Calculated properties

Calculations on ordered Ga₀.₅Al₀.₅P₀.₅Sb₀.₅ (space group Pmm2) (cell parameters taken from GaAlAsSb) with DFT (PBEsol) (remark: doubtful: the gap is so narrow that the bands may be crossed or inverted) yield a calculated lowest direct bandgap of 0.129 eV.
Calculations on TiSiO₄ (space group I4₁md) with DFT (PBEsol) yield an electron effective mass of 1.79 m_0.
With DFT (PBEsol), we obtain for TaLaO₄ (space group C2/m) a volume of 17 A^3/atom. In experiments on TaLaO4 (Cmc21), the volume is 13.61 Å³/atom (diffraction).
Calculations on Sc₅Y₂N₇ (space group R3̄m) (+2% (0001) biaxial strain) with DFT-LDA yield a cell length a of 3.281 Å, a lattice constant c of 54.61 Å, a density ρ of 4.897 g/cm³, an average nearest-neighbor distance of 2.285 Å, a shortest Y nearest-neighbour distance of 2.365 Å and a distance from Y to its farthest first-shell neighbor of 2.365 Å.
Calculations on ordered GaP₀.₅Sb₀.₅ (space group P4̄m2) with DFT (PBEsol) yield an incompressibility of 65 GPa.
Calculations on FeNa₃O₄ (space group Pmn2₁) (+1.6% equibiaxial strain in (001), other strain components zero) with LDA+U yield a net magnetic moment μ of 0.4 μB per atom.
With DFT (PBE), we obtain for ZrTiH2 (space group Pm) (+1.5% biaxial strain in the (001) plane) a calculated E_gap of 0.0 eV.
With DFT (PBE), we obtain for Ni₆Si₂Ge (space group P6̄) (P = 20 GPa) a volume of 10 A^3/atom.
With rSCAN, we obtain for a 2D form of PbMgO₂ (biaxially strained in plane by -3%) a calculated E_gap of 3.0 eV.
Calculations on Al₂GaPAs₂ (space group Cm) (-2.25% (001) biaxial strain) with r2SCAN meta-GGA yield an orientationally averaged effective hole mass (harmonic average) of 0.262 m_0.
With DFT (PBEsol), we obtain for Au (space group Im-3m) a density ρ of 19.23 g/cm³, an average nearest-neighbor distance of 2.806 Å, a cell length a of 3.240 Å and a mean distance between the gold site and the 8 closest atoms of 2.806 Å. In experiments on Au (fc cubic, Fm-3m), the density is 19.3 g/cm³ (293 K).
Calculations on NiCuBaSb₂ (space group I4̄m2) with MACE-MPA-0 (machine-learned potential) yield a lowest optical phonon frequency at Γ (imaginary shown as negative) of -57.55 cm^-1.
With B3LYP, we obtain for AlIn₂P₃ (space group P3m1) a calculated E_gap of 2.5 eV.
Calculations on Pd₂Lu₂Si (space group P4/mbm) with r2SCAN meta-GGA yield a density of states within about 0.2 eV of the Fermi energy of 0.452 states/eV per atom.
Calculations on AlAs (+1.5% [111] uniaxial strain) with MACE-MPA-0 (machine-learned potential) (remark: without LO-TO splitting) yield an ω_max(Γ) of 328 cm^-1. Experimentally, unstrained AlAs (zinc blende, F-43m) has a highest zone-centre phonon of 363 cm⁻¹ (Raman).
Calculations on SiGe (space group P63/mmc) with PET-MAD-S 1.6 (machine-learned potential) yield a modulus of rigidity (Hill average) of 32.68 GPa, a modulus of elasticity (Hill average) of 86.79 GPa, an energy relative to the I4̄m2 phase of 489.2 meV/atom, a Poisson's ratio (Hill) of 0.328, a polycrystalline longitudinal sound velocity of 5.204 km/s and a transverse elastic wave velocity in the polycrystal of 2.633 km/s.
Calculations on Ni₄Pt₃Fe₅ (space group Pm) (-1.2% (001) biaxial strain) with DFT (PBEsol) yield a distance from Fe to its farthest first-shell neighbor of 2.692 Å and a lattice strain Δd/d_0 of the (001) planes of 1.011 %.
With WC, we obtain for MnFeAlAs (space group P21) (+2% uniaxial strain along [100], other dimensions held) a density of states within about 0.2 eV of the Fermi energy of 0.601 states/eV per atom, a spin polarization P close to the Fermi level of -55.94 % and a maximum spin magnetic moment on a single atom of 2.075 μ_B.
With CHGNet 0.3.0 (machine-learned potential), we obtain for ordered Ge₀.₃₇₅Si₀.₆₂₅ (space group P3m1) ([11̄00]–[0001] shear strain: +3.38%) a strain energy of 0.788 meV/atom and a shear stress of 0.346 GPa.
With EAM (force field), we obtain for Al (space group Fm-3m) (started as I4/mmm) a volume of 17 A^3/atom. When Al (Fm-3m) is measured, the volume is 16.41 Å³/atom (diffraction).
Calculations on Nd2CuO4 (space group I4/mmm) with DFT (PBEsol) yield a density of states within about 0.2 eV of the Fermi energy of 1.673 states/eV per atom, a spin polarization P close to the Fermi level of 95.52 % and a maximum spin magnetic moment on a single atom of 2.721 μ_B. As measured, it has an ordered moment of 1.3 μB (for Nd, 0.4 K, neutron diffraction).
With HSE06 hybrid DFT, we obtain for Bi4O4TeSe (space group Cmmm) a calculated E_gap of 0.7 eV.
With rev-vdW-DF2, we obtain for half-Heusler SnNiTi (+1.5% (001) biaxial strain) (remark: without LO-TO splitting) an ω_max(Γ) of 240 cm^-1. Experimentally, unstrained SnNiTi (F-43m) has a highest zone-centre phonon of 255 cm⁻¹ (Raman spectroscopy).
With r²SCAN+rVV10, we obtain for AsPSe₃ (space group C2/m) a lowest optical phonon frequency at Γ (imaginary shown as negative) of 19.79 cm^-1.